First-principles data

At the PET-OMat-S (machine-learned potential) level, AgSb2Sn (space group P4mm) shows a lowest zone-centre optic mode frequency (negative when imaginary) of -32.29 cm^-1.

According to HSEsol+SOC, tetragonal CuBiOTe (space group P4/nmm) (uniaxially strained by +1.5% along [100]) has a computed minimum vertical band gap of 0.281 eV, a strain energy of 1.403 meV/atom and a uniaxial stress (tension positive) of 1.565 GPa.

According to DFT-LDA, Sr4CaO5 (space group I4/m) has a formation enthalpy of -3.1 eV per atom.

According to GGA-PBEsol, tetragonal TiTaSi (space group P4/nmm) has an electronic density of states near the Fermi level (within about 0.2 eV) of 0.547 states/eV per atom.

According to GGA-PBEsol, rhombohedral GeSi$_{8}$C (space group R3m) (P = 4 GPa) has an average volume per atom of 18 Å³ per atom.

According to GGA-PBEsol, rhombohedral Zr$_{2}$VAl$_{3}$ (space group R$\bar{3}$m) has a net spin moment of 0.0 Bohr magnetons per atom.

According to r2SCAN+SOC, rhombohedral BaPtCuZn (space group R3m) has a formation enthalpy of -0.5 eV per atom.

At the HSE level, monoclinic TiGeN$_{2}$O (space group Cc) shows a reciprocal of the direction-averaged inverse hole effective mass of 1.859 mₑ, a Hill shear modulus of 43.82 GPa, an isotropic Young's modulus in the Voigt–Reuss–Hill (VRH) scheme of 114.8 GPa, a maximum phonon frequency at Γ (simulation cell) of 914.0 cm^-1, a mixing enthalpy with respect to Cmc21 Ge$_{2}$N$_{2}$O and Cmc21 Ti$_{2}$N$_{2}$O of 30.35 meV/atom and a polycrystalline Poisson's ratio ν (Hill average) of 0.310.

At the PET-OMAD-S+D3(BJ) (machine-learned potential) level, monoclinic In$_{3}$GaP$_{3}$As (space group Pm) ((001)-plane biaxial strain: -0.75%) shows an average volume per atom of 24 Å³ per atom.

At the r²SCAN level, Zn2CdGe3As6 (space group C2) shows a ρ of 5.372 g/cc, a mean NN distance of 2.454 Å, a lattice constant a of 12.93 Å, a unit cell dimension b of 5.684 Å, a cell parameter along the c axis of 8.129 Å and a cell angle beta (conventional cell) of 109.6 °.

At the GGA-PBEsol level, orthorhombic lanthanum gallium oxide (space group Pnma) (under biaxial strain of +1.5% in the (001) plane, other dimensions fixed) shows a computed minimum vertical band gap of 3.515 eV. Experimentally, unstrained LaGaO3 (Pnma) has a band gap of 4.4 eV.

At the rVV10 level, tetragonal CaZr$_{2}$Pt$_{2}$ (space group I4/mmm) shows an electronic density of states near the Fermi level (within about 0.2 eV) of 0.564 states/eV per atom.